Relaxed structures from a DFT study of interstitial Pt in AlN (P63mc)

They can include metastable forms and reference structures, such as a clean host or a free molecule. Learned potentials proposed many of the starting structures, and made any amorphous part.

A periodic cell (Al32N32Pt, charge +2), relaxed in r2SCAN with forces of up to 0.45 eV/Å left:
65
Lattice="7.7677 2.6908 -4.9791 -1.5535 8.0724 -4.9791 7.7677 2.6908 4.9791" pbc="T T T"
N 4.684 9.857 -8.069
N 7.8 9.852 -8.036
Al 3.138 8.976 -7.465
Al 6.226 9.022 -7.431
N 3.126 8.95 -5.571
N 6.229 9.039 -5.557
N 10.887 11.643 -5.573
N 4.64 6.244 -5.523
N 9.341 9.015 -5.544
N 7.784 6.237 -5.421
Al 7.791 4.313 -5.177
Al 6.169 7.234 -5.191
Al 9.397 7.213 -5.161
Al 3.127 7.172 -4.956
Al 4.649 9.889 -4.995
Al 7.79 9.927 -5.021
Al 10.899 9.878 -4.973
Al 12.414 12.511 -4.977
Al 4.695 4.455 -4.939
Al 0.051 7.175 -4.927
Al 7.757 6.11 -3.469
N 7.788 4.342 -3.232
N 6.2 7.216 -3.184
N 7.799 9.968 -3.164
N 10.884 4.483 -3.062
N 3.134 7.177 -3.071
N 9.325 7.168 -3.114
N 12.413 7.182 -3.054
N 4.624 9.881 -3.108
N 10.908 9.884 -3.081
N 4.72 4.495 -3.05
N 1.667 4.514 -2.864
N 13.924 9.893 -2.851
Al 6.21 9.101 -2.649
Al 9.348 9.067 -2.594
Al 6.257 3.58 -2.489
Al 9.334 3.597 -2.497
Al 4.687 6.278 -2.461
Al 3.11 8.966 -2.485
Al 3.212 3.571 -2.423
Al 1.595 6.321 -2.442
Al 10.88 6.257 -2.443
Al 12.381 8.94 -2.419
Pt 7.733 7.533 -1.667
N 1.64 0.836 -0.608
N 6.25 3.606 -0.584
N 9.33 3.633 -0.611
N 13.957 6.197 -0.608
N 4.68 6.275 -0.555
N 6.284 8.871 -0.602
N 9.325 8.896 -0.585
N 3.17 3.564 -0.541
N 10.901 6.277 -0.547
Al 3.141 1.776 0.03
Al 4.697 4.482 0.032
Al 10.897 4.483 0.005
Al 7.794 4.42 0.116
N 7.801 6.243 0.173
Al 9.447 7.128 0.233
Al 6.136 7.103 0.254
N 10.921 4.507 1.903
N 7.774 4.4 2.066
Al 7.798 6.263 2.281
Al 6.171 3.564 2.502
Al 9.396 3.603 2.495

A periodic cell (Al32N32Pt, charge -3, atomic moments summing to 0.5 μB), relaxed in r2SCAN with forces of up to 0.23 eV/Å left:
65
Lattice="7.7677 2.6908 -4.9791 -1.5535 8.0724 -4.9791 7.7677 2.6908 4.9791" pbc="T T T"
Pt 6.265 10.089 -8.737
Al 3.068 8.948 -7.331
N 7.83 9.726 -7.151
N 4.639 9.801 -7.146
Al 6.211 8.695 -6.986
N 10.868 11.705 -5.689
N 7.83 6.207 -5.526
N 4.592 6.259 -5.544
Al 12.57 12.575 -5.526
N 2.956 8.903 -5.433
N 9.53 8.906 -5.408
Al 4.56 9.922 -5.18
Al 7.881 9.898 -5.188
N 6.22 8.846 -5.139
Al 7.772 4.297 -4.913
Al 6.228 6.961 -4.937
Al 3.043 7.143 -4.941
Al 9.347 7.131 -4.921
Al 10.987 9.962 -4.94
N 4.538 9.945 -3.224
N 7.874 9.942 -3.234
N 4.693 4.457 -3.077
N 10.77 4.476 -3.088
N 6.181 7.041 -3.145
N 3.098 7.129 -3.057
N 12.318 7.202 -3.116
Al 6.199 8.951 -3.095
N 10.922 9.918 -3.052
N 1.595 4.471 -3.046
N 9.304 7.198 -3.044
N 7.753 4.681 -2.944
N 13.997 9.736 -2.877
Al 3.052 8.974 -2.617
Al 9.353 9.003 -2.595
Al 3.157 3.57 -2.482
Al 4.69 6.275 -2.45
Al 10.824 6.271 -2.483
Al 0.047 3.529 -2.426
Al 6.274 3.614 -2.4
Al 9.232 3.576 -2.42
Al 7.722 6.414 -2.383
Al 12.401 8.936 -2.447
Al 1.647 6.205 -2.316
N 6.235 8.885 -1.28
N 1.589 1.029 -0.868
N 13.904 6.399 -0.814
N 9.3 8.994 -0.668
N 3.14 3.586 -0.59
N 10.846 6.325 -0.591
N 4.714 6.354 -0.565
Al 7.642 9.924 -0.59
N 9.319 3.735 -0.511
N 6.206 3.75 -0.495
N 7.728 6.438 -0.5
Al 3.02 1.791 -0.006
Al 10.923 4.538 -0.039
Al 4.637 4.577 0.004
Al 7.754 4.631 -0.014
Al 9.299 7.246 0.027
Al 12.423 7.158 -0.014
Al 6.186 7.495 0.068
N 7.772 4.519 1.833
N 10.977 4.516 1.835
Al 6.173 3.663 2.309
Al 9.354 3.654 2.268
